1. V2MoO8 [No. 35]: SCAN average volume per atom 12.9 Å3/atom [experimental value: volume 13.18 Å³/atom (diffraction)]
2. Nb4Al [Fmmm]: r²SCAN ΔE_f -0.13 eV per atom
3. Rb2PdF3Cl [No. 38]: SevenNet-0 (machine-learned potential) ΔE_f -1.96 eV per atom
4. CrFe2Pt [No. 119]: PBEsol (remark: doubtful) bulk modulus K 196 GPa
5. SnPbSeTe [No. 160]: HISS calculated minimum direct band gap 0.528 eV
6. Rb3CoH6 [No. 225]: LDA isotropic shear modulus μ (Hill approximation) 18.20 GPa, E_VRH 45.45 GPa, elastic stiffness c11 61.02 GPa, elastic stiffness c12 14.67 GPa, elastic stiffness c44 15.47 GPa
7. CuSnBiSb [No. 6]: MACE-MPA-0 (machine-learned potential) ΔE_f 0.13 eV per atom
8. Ta2GaCl6 [C2/m], -1% biaxial strain in the (001) plane: r²SCAN+rVV10 average volume per atom 22.7 Å3/atom